Relaxed structures from a DFT study of Cr on Zr's site in PbZrO3 (Pbam)

They can include metastable forms and reference structures, such as a clean host or a free molecule. Learned potentials proposed many of the starting structures, and made any amorphous part.

A periodic cell (CrO48Pb16Zr15, charge +1, atomic moments summing to 0.9 μB), relaxed in r2SCAN with forces of up to 0.21 eV/Å left:
80
Lattice="-5.9157 0 8.2202 5.9157 0 8.2202 0 11.8259 0" pbc="T T T"
O 0.405 3.231 1.825
O -0.178 8.991 1.78
Cr 1.433 4.514 2.098
Zr -1.387 7.319 2.051
O 0.169 5.89 2.163
O 0.071 0.161 2.342
O 1.56 4.34 3.958
O -1.334 1.874 4.087
Pb -1.794 4.369 4.136
Pb 1.755 7.223 4.059
O -1.584 7.723 4.092
O 1.283 10.027 4.101
Pb 1.151 1.412 4.185
Pb -1.139 10.213 4.218
O -0.013 0.028 5.779
O -2.982 5.942 5.819
O 2.89 5.981 5.826
O 2.887 0.073 6.004
O 0.014 5.93 6.026
O -3.022 0.056 6.055
Zr -1.555 1.476 6.155
Zr 4.377 1.465 6.174
O 3.178 3.156 6.241
Zr 1.423 4.457 6.157
Zr -1.431 7.351 6.183
Zr -4.392 10.33 6.161
Zr 1.544 10.342 6.173
O 0.219 2.807 6.309
O -3.117 8.764 6.338
O -0.225 9.053 6.333
O -2.743 3.136 6.373
O 2.835 8.803 6.48
O -1.21 1.207 8.215
Pb -4.692 1.438 8.238
Pb 1.163 1.53 8.208
Pb 4.192 4.324 8.213
O 1.787 4.684 8.196
O 4.182 7.023 8.217
O -1.772 7.063 8.215
Pb 1.808 7.397 8.224
Pb 4.685 10.182 8.193
Pb -1.233 10.284 8.227
O -4.736 10.736 8.21
O 1.144 10.699 8.212
O 4.74 1.377 8.253
O -4.18 4.761 8.311
Pb -4.183 7.332 8.271
Pb -1.822 4.394 8.35
O -3.136 8.74 10.034
O 2.841 8.765 9.998
O -0.169 8.961 10.009
O 0.185 2.816 10.067
O 3.223 3.13 10.095
O -2.822 3.156 10.187
Zr 4.297 1.369 10.305
Zr -1.559 1.464 10.283
Zr 1.44 4.433 10.285
Zr -1.41 7.375 10.267
Zr -4.388 10.344 10.272
Zr 1.512 10.312 10.27
O 2.887 0.019 10.392
O -0.025 5.867 10.374
O -2.956 11.814 10.417
O -3.059 5.835 10.471
O 2.961 5.942 10.599
O -0.066 11.795 10.628
O -1.311 1.847 12.331
O 1.643 4.102 12.342
Pb -1.839 4.325 12.259
O -1.652 7.665 12.298
O 1.298 9.996 12.318
Pb -1.163 10.383 12.317
Pb 1.136 1.49 12.368
Pb 1.825 7.324 12.367
O -0.065 11.803 14.019
O 0.007 5.893 14.259
Zr -1.418 7.335 14.344
Zr 1.434 4.434 14.432
O 0.256 2.758 14.56
O -0.178 8.975 14.645

A periodic cell (CrO48Pb16Zr15, charge +1, atomic moments summing to 0.9 μB), relaxed in r2SCAN with forces of up to 0.16 eV/Å left:
80
Lattice="-5.9157 0 8.2202 5.9157 0 8.2202 0 11.8259 0" pbc="T T T"
O 0.172 3.09 1.765
O -0.137 8.929 1.773
Cr 1.293 4.475 2.039
Zr -1.453 7.378 2.04
O 0.009 5.75 2.102
O 0.042 0.097 2.4
O 1.512 4.225 3.758
Pb -1.755 4.432 4.018
Pb 1.124 1.436 4.145
O -1.346 1.88 4.106
Pb 1.771 7.269 4.077
O -1.639 7.668 4.094
O 1.328 10 4.109
Pb -1.147 10.29 4.266
O 2.932 5.881 5.704
O 0.05 0.049 5.765
O -2.928 5.84 5.896
O 0.072 5.949 5.94
O -2.859 11.732 5.999
O 3.007 11.788 6.004
Zr -1.552 1.489 6.169
Zr 4.393 1.491 6.158
O 3.075 3.06 6.244
Zr 1.456 4.447 6.217
Zr -1.401 7.323 6.177
Zr 1.562 10.346 6.165
Zr -4.368 10.36 6.184
O 0.165 2.849 6.31
O -3.206 8.651 6.325
O -0.258 9.062 6.326
O 2.765 8.712 6.445
O -2.871 3.016 6.535
O -1.17 1.156 8.216
O 4.7 1.236 8.245
Pb 1.188 1.516 8.203
O 1.72 4.709 8.195
O 4.131 6.975 8.21
O -1.735 7.08 8.211
Pb 1.759 7.454 8.238
Pb -1.222 10.273 8.249
Pb 4.715 10.252 8.204
O -4.732 10.666 8.211
O 1.17 10.674 8.21
Pb -4.705 1.608 8.29
Pb 4.272 4.343 8.286
Pb -4.15 7.39 8.31
Pb -1.814 4.361 8.353
O -4.219 4.683 8.478
O -3.099 8.771 9.998
O 2.853 8.756 9.976
O -0.121 8.93 10.008
O 0.196 2.789 10.053
O -2.806 3.083 10.123
O 3.16 3.121 10.101
Zr -1.557 1.431 10.287
Zr 4.328 1.413 10.291
Zr 1.413 4.447 10.285
Zr -1.431 7.379 10.284
Zr 1.523 10.322 10.28
Zr -4.389 10.351 10.283
O 2.899 0.036 10.421
O -0.117 5.796 10.42
O -2.951 11.799 10.429
O -3.075 5.938 10.522
O 2.938 5.901 10.594
O -0.007 11.787 10.636
Pb -1.848 4.4 12.106
Pb 1.14 1.417 12.27
O -1.274 1.821 12.324
O -1.643 7.71 12.322
O 1.347 9.96 12.327
O 1.596 4.086 12.361
Pb -1.162 10.346 12.399
Pb 1.794 7.407 12.501
O 0.027 -0.001 14.012
O 0.065 5.939 14.321
Zr 1.431 4.413 14.362
Zr -1.437 7.324 14.371
O -0.237 9.008 14.581
O 0.15 2.856 14.711

A periodic cell (CrO48Pb16Zr15, charge +2), relaxed in HSE06 with forces of up to 0.19 eV/Å left:
80
Lattice="-5.9157 0 8.2202 5.9157 0 8.2202 0 11.8259 0" pbc="T T T"
O 0.487 3.313 1.757
O -0.196 8.983 1.806
O 0.144 5.834 2.125
Cr 1.301 4.701 2.186
O 0.107 0.172 2.308
O 1.477 4.363 3.825
Pb 1.101 1.427 4.119
O -1.296 1.824 4.077
Pb -1.879 4.372 4.083
O -1.631 7.685 4.103
O 1.308 10.033 4.109
Pb 1.802 7.533 4.293
Pb -1.139 10.232 4.308
O 0.078 0.055 5.754
O -2.936 5.885 5.843
O 2.906 5.922 5.894
O 3.02 11.811 6.037
O 0.073 5.978 6.058
O -2.834 11.737 6.062
Zr -1.524 1.506 6.163
Zr 4.399 1.504 6.178
O 3.114 3.095 6.228
Zr -4.48 4.445 6.235
Zr 1.441 4.471 6.221
Zr -1.423 7.307 6.181
Zr -4.339 10.402 6.161
Zr 1.559 10.432 6.189
O 0.191 2.841 6.314
O -3.224 8.659 6.292
O 2.69 8.7 6.293
O -0.283 9.074 6.282
O -2.82 3.025 6.371
Pb 1.784 7.433 8.118
O -1.136 1.156 8.213
Pb -4.717 1.649 8.247
Pb 1.181 1.611 8.216
O 1.732 4.621 8.212
O 4.161 7.115 8.2
O -1.776 7.157 8.221
Pb 4.806 10.204 8.153
Pb -1.208 10.266 8.197
O -4.695 10.571 8.207
O 1.148 10.604 8.209
O 4.746 1.419 8.268
Pb 4.141 4.304 8.308
O -4.202 4.699 8.267
Pb -4.16 7.445 8.26
Pb -1.901 4.386 8.423
O 2.777 8.738 10.014
O 0.295 2.743 10.12
O 3.221 3.086 10.115
O -3.171 8.682 10.084
O -0.159 8.915 10.051
O -2.624 3.037 10.197
Zr 4.281 1.328 10.301
Zr -1.509 1.357 10.27
Zr 1.401 4.478 10.306
O -3.143 5.689 10.335
Zr -1.417 7.418 10.276
Zr 4.324 7.497 10.277
Zr -4.377 10.348 10.282
Zr 1.473 10.338 10.299
O -0.154 5.777 10.393
O -2.911 11.748 10.41
O 2.904 11.798 10.373
O 3.011 5.85 10.507
O 0.001 11.756 10.667
Pb -1.808 4.229 12.108
Pb 1.139 1.566 12.296
O -1.236 1.826 12.343
O 1.637 4.117 12.335
O -1.712 7.598 12.301
O 1.335 9.976 12.341
Pb -1.132 10.358 12.485
Pb 1.755 7.429 12.588
O 0.007 11.809 14.092
O 0.074 5.952 14.224
Zr -1.413 7.275 14.364
O -0.245 8.987 14.535
O 0.207 2.817 14.591

A periodic cell (CrO48Pb16Zr15, charge +1, net moment 1 μB), relaxed in HSE06:
80
Lattice="-5.9157 0 8.2202 5.9157 0 8.2202 0 11.8259 0" pbc="T T T"
O -0.173 8.924 1.808
O 0.381 3.017 1.971
Cr 1.294 4.614 2.066
O 0.133 5.71 2.109
O 0.052 0.065 2.319
Pb 1.127 1.68 3.932
O 1.565 4.249 3.919
Pb -1.888 4.376 4.017
O -1.294 1.811 4.087
O -1.671 7.616 4.104
O 1.33 9.992 4.11
Pb 1.808 7.556 4.231
Pb -1.111 10.358 4.298
O 0.028 11.807 5.82
O -2.952 5.863 5.938
O 2.937 5.892 5.937
O -2.827 11.737 6.019
Zr 1.422 4.468 6.101
O 0.072 5.979 6.072
O 3.072 11.761 6.067
Zr -1.51 1.512 6.162
Zr 4.404 1.505 6.172
Zr -1.421 7.315 6.171
Zr -4.332 10.432 6.152
Zr 1.568 10.454 6.168
O 0.183 2.834 6.313
O 3.09 3.055 6.274
O -3.229 8.657 6.284
O 2.686 8.677 6.273
O -0.258 9.03 6.298
O -2.839 3.014 6.396
Pb 1.755 7.426 8.06
O -1.132 1.164 8.212
O 4.732 1.386 8.249
Pb 1.19 1.66 8.184
Pb 4.064 4.339 8.228
O 1.704 4.598 8.187
O 4.152 7.117 8.201
O -1.778 7.197 8.219
Pb 4.826 10.239 8.164
Pb -1.153 10.286 8.161
O -4.66 10.458 8.203
O 1.188 10.577 8.209
Pb -4.685 1.84 8.32
Pb -4.157 7.566 8.261
O -4.308 4.458 8.395
Pb -1.909 4.428 8.463
O 2.775 8.739 10.025
O 0.264 2.766 10.105
O 3.178 3.087 10.131
O -3.176 8.677 10.113
O -0.158 8.933 10.056
O -2.679 2.991 10.168
Zr -1.498 1.364 10.271
Zr 4.314 1.381 10.272
Zr 1.39 4.489 10.268
O -3.087 5.665 10.349
O -0.131 5.812 10.335
Zr -1.414 7.428 10.264
Zr 4.302 7.508 10.269
Zr -4.381 10.379 10.291
Zr 1.5 10.363 10.291
O -2.916 11.756 10.395
O 2.933 11.817 10.377
O 3.019 5.822 10.482
O 0.022 11.759 10.659
Pb -1.925 4.331 12.093
Pb 1.124 1.583 12.301
O -1.254 1.763 12.335
O 1.625 4.146 12.344
O -1.707 7.568 12.303
O 1.354 9.957 12.336
Pb -1.122 10.372 12.479
Pb 1.758 7.476 12.598
O 0.021 11.787 14.074
O 0.079 5.949 14.298
Zr 1.436 4.441 14.411
Zr -1.413 7.285 14.372
O -0.249 8.99 14.52
O 0.19 2.824 14.557

A periodic cell (CrO48Pb16Zr15, net moment 2 μB), relaxed in HSE06 with forces of up to 0.16 eV/Å left:
80
Lattice="-5.9157 0 8.2202 5.9157 0 8.2202 0 11.8259 0" pbc="T T T"
O -0.155 8.929 1.798
O 0.394 3.023 1.943
Cr 1.341 4.586 2.066
O 0.073 5.806 2.132
Zr -1.454 7.367 2.051
O 0.023 0.054 2.316
Pb 1.137 1.747 3.958
O 1.534 4.245 4.038
Pb -1.849 4.348 4.036
O -1.28 1.827 4.089
Pb 1.827 7.359 4.086
O -1.635 7.655 4.104
O 1.303 10.008 4.109
Pb -1.077 10.309 4.259
O -2.985 5.913 5.89
O 2.88 5.971 5.902
O -0.039 11.767 5.888
O -2.923 11.812 6.008
O 3.002 0.007 6.072
Zr 1.417 4.479 6.135
O -0.007 5.912 6.081
Zr -1.521 1.48 6.162
Zr 4.388 1.493 6.177
Zr -1.42 7.326 6.176
Zr -4.351 10.403 6.167
Zr 1.584 10.417 6.156
O 0.211 2.803 6.326
O 3.131 3.09 6.298
O -3.175 8.714 6.291
O -0.214 8.998 6.332
O -2.784 3.068 6.384
O 2.781 8.768 6.39
Pb 1.823 7.488 8.147
O -1.17 1.222 8.221
Pb 1.18 1.651 8.179
O 1.742 4.589 8.22
O -1.792 7.14 8.22
O 4.171 7.119 8.207
Pb 4.793 10.162 8.193
Pb -1.128 10.276 8.156
O -4.678 10.527 8.211
O 1.195 10.58 8.218
O 4.732 1.425 8.254
Pb -4.707 1.795 8.304
Pb 4.103 4.303 8.27
O -4.272 4.597 8.3
Pb -4.157 7.497 8.252
Pb -1.917 4.386 8.363
O -0.151 8.924 10.03
O 0.236 2.78 10.1
O -3.167 8.699 10.092
O 2.82 8.728 10.052
O -2.729 3.064 10.183
O 3.207 3.101 10.15
Zr -1.503 1.401 10.28
Zr 4.317 1.361 10.284
Zr 1.395 4.479 10.284
Zr -1.414 7.393 10.257
Zr 1.525 10.328 10.282
Zr -4.367 10.384 10.285
O 2.914 0.003 10.388
O -0.098 5.832 10.366
O -2.941 11.805 10.41
O -3.078 5.782 10.474
O 2.982 5.869 10.531
O -0.023 11.746 10.633
Pb -1.936 4.327 12.128
O -1.279 1.786 12.336
O 1.634 4.124 12.337
O -1.698 7.612 12.3
O 1.313 9.97 12.328
Pb 1.122 1.585 12.374
Pb -1.104 10.387 12.399
Pb 1.846 7.459 12.461
O -0.015 11.789 14.041
O 0.019 5.927 14.259
Zr 1.42 4.479 14.406
Zr -1.424 7.323 14.357
O 0.234 2.794 14.54
O -0.202 8.975 14.575

A periodic cell (CrO48Pb16Zr15, charge -1, net moment 3 μB), relaxed in HSE06:
80
Lattice="-5.9157 0 8.2202 5.9157 0 8.2202 0 11.8259 0" pbc="T T T"
O -0.137 8.937 1.789
O 0.237 2.851 1.92
Cr 1.472 4.456 2.061
Zr -1.35 7.299 2.057
O 0.043 5.868 2.171
O -0.025 11.808 2.384
Pb 1.116 1.69 3.938
Pb -1.809 4.429 4.049
Pb 1.764 7.204 4.013
O -1.321 1.814 4.104
O 1.579 4.192 4.061
O -1.613 7.664 4.107
O 1.311 10.007 4.111
Pb -1.081 10.395 4.156
O -2.96 5.897 5.848
O 2.928 5.929 5.81
O -0.033 11.783 5.854
O 0.002 5.912 6.035
O -2.946 11.815 6.005
Zr 1.563 10.376 6.145
O 2.993 11.806 6.063
Zr -1.537 1.467 6.155
Zr 4.371 1.473 6.171
Zr 1.413 4.453 6.154
Zr -1.409 7.36 6.178
Zr -4.355 10.367 6.185
O 3.133 3.086 6.324
O -3.158 8.714 6.323
O 0.188 2.82 6.357
O -2.792 3.064 6.388
O -0.181 8.983 6.405
O 2.799 8.769 6.458
O -1.2 1.217 8.228
O 4.724 1.276 8.226
Pb 1.15 1.575 8.204
Pb 4.149 4.374 8.246
O 1.774 4.679 8.213
O 4.161 7.046 8.216
O -1.781 7.09 8.219
Pb 1.821 7.496 8.236
Pb 4.768 10.225 8.229
Pb -1.133 10.274 8.205
O -4.704 10.613 8.215
O 1.187 10.659 8.224
Pb -4.727 1.744 8.294
Pb -1.888 4.373 8.293
O -4.218 4.622 8.266
Pb -4.146 7.375 8.311
O -3.132 8.736 10.05
O 2.815 8.769 10.031
O -0.157 8.965 10.021
O 0.18 2.82 10.064
O 3.161 3.108 10.094
O -2.83 3.093 10.151
Zr -1.547 1.447 10.287
Zr 4.365 1.46 10.265
Zr 1.399 4.461 10.279
Zr -1.407 7.385 10.279
Zr -4.367 10.359 10.28
Zr 1.558 10.363 10.281
O -2.974 0.012 10.402
O 2.933 0.034 10.399
O -0.038 5.882 10.378
O -3.029 5.898 10.535
O 2.963 5.901 10.597
O -0.028 11.809 10.631
Pb -1.92 4.382 12.227
O -1.317 1.803 12.329
O 1.621 4.117 12.329
O -1.646 7.662 12.31
O 1.32 10.006 12.322
Pb 1.115 1.493 12.359
Pb 1.885 7.428 12.388
Pb -1.098 10.367 12.381
O -0.003 11.814 14
O 0.01 5.931 14.287
Zr 1.413 4.465 14.384
Zr -1.436 7.359 14.356
O 0.189 2.822 14.575
O -0.21 9.005 14.582

A periodic cell (CrO48Pb16Zr15, charge -2, net moment 4 μB), relaxed in HSE06:
80
Lattice="-5.9157 0 8.2202 5.9157 0 8.2202 0 11.8259 0" pbc="T T T"
O -0.27 9.113 1.85
O 0.23 2.728 1.924
Cr 1.406 4.407 2.069
Zr -1.471 7.41 2.071
O 0.194 6.329 2.153
O 0.01 11.822 2.433
Pb 1.116 1.649 3.917
Pb 1.666 7.242 3.853
O -1.33 1.782 4.118
O 1.603 4.146 4.109
Pb -1.839 4.474 4.132
O -1.633 7.695 4.129
O 1.279 9.991 4.119
Pb -1.116 10.405 4.064
O -2.935 5.864 5.816
O -0.045 11.754 5.872
O -0.019 5.887 6.033
O 2.972 5.883 5.95
O -2.965 11.824 6.036
Zr 1.415 4.46 6.138
Zr 1.547 10.369 6.129
O 2.99 11.79 6.06
Zr -1.521 1.443 6.162
Zr 4.373 1.452 6.162
Zr -1.427 7.36 6.209
O -3.143 8.713 6.237
Zr -4.346 10.347 6.204
O 0.182 2.814 6.397
O -2.78 3.049 6.409
O 3.113 3.028 6.424
O 2.823 8.785 6.451
O -0.137 8.931 6.459
Pb 1.8 7.486 8.134
O -1.157 1.153 8.229
O 4.755 1.182 8.222
Pb 1.206 1.594 8.181
Pb 4.09 4.393 8.183
O -4.192 4.657 8.236
O 1.763 4.68 8.231
O -1.781 7.129 8.232
O 4.172 7.11 8.223
Pb -1.127 10.248 8.163
Pb 4.725 10.248 8.175
O -4.706 10.611 8.226
O 1.179 10.65 8.223
Pb -4.732 1.655 8.281
Pb -1.857 4.322 8.302
Pb -4.287 7.148 8.483
O 3.156 3.062 10.035
O 2.741 8.744 10.013
O -0.206 9.001 10.027
O 0.264 2.775 10.079
O -2.591 3.038 10.124
O -3.232 8.65 10.184
Zr -1.49 1.363 10.28
Zr 4.374 1.468 10.263
Zr 1.428 4.444 10.287
Zr -1.394 7.36 10.278
Zr -4.387 10.346 10.278
Zr 1.541 10.362 10.271
O -0.024 5.855 10.378
O -2.961 11.797 10.402
O 2.982 11.794 10.412
O -2.969 5.903 10.542
O 3.041 5.838 10.599
O 0.04 11.801 10.682
Pb -1.935 4.341 12.088
O -1.298 1.777 12.347
O 1.668 4.086 12.34
O -1.534 7.651 12.324
O 1.319 9.98 12.331
Pb 1.135 1.459 12.366
Pb -1.082 10.274 12.426
Pb 1.836 7.474 12.511
O 0.01 11.797 14.022
O 0.064 5.948 14.319
Zr -1.446 7.328 14.346
Zr 1.412 4.436 14.396
O 0.185 2.81 14.606
O -0.205 9.012 14.554

A periodic cell (CrO48Pb16Zr15, charge -3, net moment 5 μB), relaxed in HSE06 with forces of up to 0.12 eV/Å left:
80
Lattice="-5.9157 0 8.2202 5.9157 0 8.2202 0 11.8259 0" pbc="T T T"
O -0.283 9.122 1.817
O 0.272 2.568 1.877
Cr 0.614 4.517 1.925
O 0.294 6.456 2.053
O -0.031 11.784 2.443
Pb 1.199 1.704 3.829
Pb 1.718 7.269 3.759
Pb -1.674 4.372 3.868
O -1.296 1.814 4.114
O -1.608 7.658 4.101
O 1.275 9.991 4.108
Pb -1.118 10.421 4.098
O 1.586 4.115 4.162
O -3.019 5.963 5.897
O -0.073 11.73 5.898
O -2.961 0.019 6.009
O 2.962 5.891 6.003
O 2.994 11.779 6.043
O -0.02 5.892 6.053
Zr 1.549 10.375 6.114
Zr -1.523 1.487 6.155
Zr 4.356 1.465 6.152
Zr 1.387 4.458 6.155
Zr -1.425 7.342 6.182
O -3.086 8.781 6.199
Zr -4.334 10.355 6.17
O 0.153 2.82 6.438
O 3.069 2.995 6.414
O 2.84 8.796 6.449
O -0.115 8.919 6.435
O -2.869 2.997 6.509
Pb 4.093 4.463 8.081
Pb 1.792 7.472 8.076
Pb -1.134 10.252 8.09
Pb 4.729 10.268 8.127
O -1.169 1.13 8.223
O 4.703 1.155 8.216
Pb -4.702 1.605 8.175
Pb 1.178 1.616 8.18
O 1.777 4.655 8.246
O -4.242 4.75 8.224
O 4.17 7.088 8.213
O -1.748 7.225 8.222
O -4.695 10.62 8.21
O 1.196 10.642 8.207
Pb -2.001 4.35 8.415
Pb -4.245 7.184 8.354
O 0.224 2.804 10.043
O 2.749 8.743 9.996
O -0.211 9.09 10.034
O -2.664 2.977 10.136
Zr 4.365 1.416 10.241
O 3.177 3.076 10.164
O -3.235 8.673 10.204
Zr -1.494 1.346 10.266
Zr 1.412 4.456 10.299
O 0.064 5.956 10.334
Zr -1.345 7.393 10.255
Zr 4.428 7.458 10.26
Zr -4.411 10.348 10.263
Zr 1.528 10.357 10.256
O -2.976 11.793 10.391
O 2.979 11.78 10.432
O -2.833 5.979 10.549
O 3.026 5.869 10.596
O 0.074 0.015 10.658
Pb -2.069 4.34 11.999
Pb 1.106 1.472 12.348
O -1.302 1.741 12.334
O 1.528 4.126 12.33
O -1.485 7.72 12.321
O 1.301 9.998 12.319
Pb -1.081 10.265 12.402
Pb 1.86 7.392 12.485
O 0.021 11.818 14.037
O 0.033 5.946 14.338
Zr -1.443 7.336 14.316
Zr 1.428 4.443 14.356
O 0.148 2.83 14.634
O -0.189 9.014 14.56

A periodic cell (CrO48Pb16Zr15, charge -4, net moment 4 μB), relaxed in HSE06 with forces of up to 0.14 eV/Å left:
80
Lattice="-5.9157 0 8.2202 5.9157 0 8.2202 0 11.8259 0" pbc="T T T"
O 0.217 2.669 1.861
O -0.312 9.134 1.85
Cr 0.603 4.644 1.962
O 0.468 6.596 2.012
Zr -1.434 7.364 2.048
O -0.006 11.809 2.388
Pb 1.213 1.794 3.798
Pb -1.624 4.412 3.75
Pb 1.768 7.289 3.822
Pb -1.087 10.398 4.044
O -1.263 1.772 4.107
O 1.499 4.181 4.108
O -1.567 7.602 4.089
O 1.284 10 4.103
O 2.954 5.888 5.867
O -3.058 5.989 5.912
O -0.061 11.724 5.945
O -2.955 0.02 6.008
O 3.049 11.719 6.02
Zr -1.526 1.506 6.138
O -0.001 5.904 6.09
Zr 1.56 10.368 6.121
Zr 4.338 1.49 6.156
O 2.947 2.899 6.208
Zr 1.413 4.459 6.175
Zr -1.41 7.33 6.173
O -3.023 8.819 6.208
Zr -4.314 10.348 6.161
O -0.097 8.906 6.437
O 0.117 2.842 6.45
O -2.934 2.953 6.537
O 2.842 8.77 6.479
Pb 1.161 1.614 8.143
Pb -1.115 10.278 8.05
Pb 4.732 10.261 8.147
O -1.174 1.117 8.211
O 4.646 1.168 8.212
Pb -4.685 1.677 8.197
O 1.789 4.651 8.241
O -4.274 4.756 8.24
O 4.154 6.997 8.229
Pb -4.234 7.244 8.25
O -1.77 7.196 8.215
Pb 1.772 7.456 8.157
O -4.679 10.57 8.203
O 1.232 10.639 8.209
Pb 4.26 4.468 8.356
Pb -2.046 4.383 8.501
O 0.186 2.796 10.002
O 2.803 8.736 9.989
O -0.158 9.04 10
Zr 4.366 1.406 10.245
O -2.725 2.93 10.156
O 3.146 3.085 10.211
O -3.195 8.69 10.187
Zr -4.387 10.343 10.247
Zr -1.489 1.345 10.256
Zr 1.367 4.449 10.292
O 0.024 5.95 10.29
Zr -1.38 7.407 10.253
Zr 1.543 10.326 10.258
O -2.942 11.761 10.393
O 2.998 11.761 10.453
O -2.802 5.922 10.568
O 2.858 5.958 10.656
O 0.087 11.823 10.652
Pb -2.084 4.348 12.087
O -1.263 1.715 12.323
O 1.315 4.153 12.335
O -1.477 7.713 12.325
O 1.32 9.986 12.316
Pb 1.1 1.458 12.365
Pb 1.833 7.325 12.422
Pb -1.067 10.311 12.446
O 0.037 11.811 14.025
Zr 1.435 4.435 14.344
Zr -1.452 7.312 14.326
O 0.025 5.943 14.366
O -0.192 8.997 14.574
O 0.131 2.818 14.67

A periodic cell (CrO48Pb16Zr15, charge +2), relaxed in DD-RSH-CAM with forces of up to 0.10 eV/Å left:
80
Lattice="-5.9157 0 8.2202 5.9157 0 8.2202 0 11.8259 0" pbc="T T T"
O 0.582 3.458 1.973
O -0.234 9.005 2.002
O 0.108 0.107 2.138
O -0.016 5.936 2.245
Cr 1.159 4.851 2.483
O -1.193 1.723 4.023
Pb -1.847 4.098 4.131
O 1.441 4.646 4.069
Pb 1.771 7.765 4.143
O 1.311 10.083 4.111
O -1.688 7.596 4.151
Pb 1.162 1.48 4.318
Pb -1.125 10.162 4.313
O 0.068 0.019 5.818
O 3.091 3.059 5.906
O -2.76 2.994 5.986
O -2.991 5.943 5.995
O 3.002 0.013 6.066
O 0.247 2.789 6.125
O -2.84 11.755 6.141
Zr -1.501 1.457 6.152
Zr 4.406 1.492 6.196
Zr -1.412 7.228 6.205
O -3.222 8.712 6.212
O 2.726 8.749 6.177
O -0.269 9.027 6.223
Zr 1.582 10.449 6.21
Zr -4.341 10.468 6.179
Zr 1.452 4.45 6.274
O 0.056 5.919 6.302
O 2.908 5.946 6.426
O -4.176 4.117 7.973
Pb 1.856 7.454 8.024
Pb -4.696 1.919 8.091
O -1.2 1.472 8.192
O 4.738 1.709 8.239
O 1.704 4.147 8.242
O -1.785 7.451 8.248
O 4.299 7.604 8.195
Pb -4.155 7.665 8.241
Pb 4.778 9.983 8.167
O -4.647 10.134 8.205
Pb -1.14 10.106 8.165
O 1.201 10.379 8.201
Pb 1.162 1.702 8.385
Pb -2.006 4.226 8.473
Pb 4.105 4.366 8.51
O 2.981 5.873 10.038
O -3.401 5.532 10.122
Zr -1.535 1.254 10.248
O 0.306 2.786 10.248
O -3.248 8.586 10.249
O 2.76 8.756 10.209
O -0.193 8.983 10.176
Zr 4.352 1.276 10.254
O -2.544 2.979 10.3
O 3.313 3.081 10.255
Zr 1.352 4.564 10.273
O -0.18 5.833 10.252
Zr -1.38 7.476 10.297
Zr 4.305 7.512 10.327
Zr -4.434 10.417 10.267
Zr 1.509 10.363 10.291
O -2.89 11.659 10.279
O 2.952 11.791 10.258
O 0.095 0.019 10.426
Pb -1.712 3.974 12.188
O 1.684 4.256 12.235
O -1.226 1.642 12.314
Pb 1.143 1.633 12.258
O -1.799 7.431 12.303
O 1.322 10.127 12.353
Pb -1.087 10.345 12.595
Pb 1.773 7.596 12.656
O -0.029 11.776 14.227
O 0.211 2.787 14.297
Zr 1.417 4.51 14.293
O 0.036 5.957 14.257
Zr -1.433 7.263 14.339
O -0.247 8.981 14.345

A periodic cell (CrO48Pb16Zr15, charge +1, net moment 1 μB), relaxed in DD-RSH-CAM with forces of up to 0.12 eV/Å left:
80
Lattice="-5.9157 0 8.2202 5.9157 0 8.2202 0 11.8259 0" pbc="T T T"
Cr 1.318 4.636 2.046
O -0.199 8.944 1.964
O 0.414 3.055 2.072
O 0.181 5.726 2.058
O 0.074 0.102 2.226
Pb 1.124 1.71 3.902
Pb -1.841 4.162 3.907
O 1.639 4.363 3.93
O -1.281 1.757 4.066
O -1.7 7.418 4.133
Pb 1.788 7.714 4.074
O 1.3 10.065 4.114
Pb -1.098 10.29 4.37
O -0.023 11.755 5.907
Zr 1.432 4.443 6.055
O -2.853 11.772 6.083
O 3.044 11.814 6.115
Zr -1.512 1.493 6.171
Zr 4.42 1.504 6.161
O 0.214 2.821 6.171
O 3.126 3.092 6.17
O 0.098 5.958 6.211
Zr -1.432 7.227 6.159
O -3.198 8.714 6.18
O 2.682 8.711 6.166
O -0.271 8.985 6.224
Zr -4.341 10.486 6.181
Zr 1.591 10.494 6.176
O -2.815 3.038 6.304
O -2.984 5.894 6.333
O 2.919 5.922 6.386
Pb 1.77 7.407 7.856
Pb -1.134 10.057 8.121
O -1.15 1.411 8.214
Pb 1.176 1.828 8.205
O 1.633 4.241 8.195
Pb 4.025 4.309 8.172
O -1.723 7.519 8.237
Pb -4.098 7.595 8.176
O 4.24 7.578 8.2
Pb 4.787 9.976 8.155
O -4.644 10.23 8.208
O 1.221 10.345 8.207
O 4.684 1.597 8.253
Pb -4.747 1.913 8.317
O -4.326 4.31 8.422
Pb -1.95 4.353 8.405
Zr -1.511 1.312 10.241
Zr 4.303 1.312 10.245
O 0.286 2.781 10.246
O -2.649 2.978 10.231
O -3.059 5.652 10.217
O 3.053 5.797 10.172
O -0.205 8.95 10.219
O 3.196 3.058 10.279
Zr 1.392 4.538 10.257
O -0.123 5.828 10.272
Zr -1.422 7.402 10.289
Zr 4.28 7.494 10.294
O -3.224 8.641 10.274
O 2.751 8.729 10.335
Zr -4.415 10.398 10.275
Zr 1.487 10.356 10.256
O -2.928 11.741 10.335
O 2.914 11.794 10.307
O 0.039 11.785 10.62
Pb -1.89 4.214 12.009
Pb 1.099 1.623 12.213
O -1.262 1.716 12.326
O 1.693 4.313 12.329
O -1.755 7.414 12.325
O 1.309 10.042 12.359
Pb 1.751 7.706 12.516
Pb -1.087 10.368 12.48
O -0.009 11.78 14.143
Zr -1.4 7.275 14.346
Zr 1.446 4.465 14.36
O 0.025 5.904 14.404
O -0.227 8.969 14.407
O 0.212 2.835 14.512
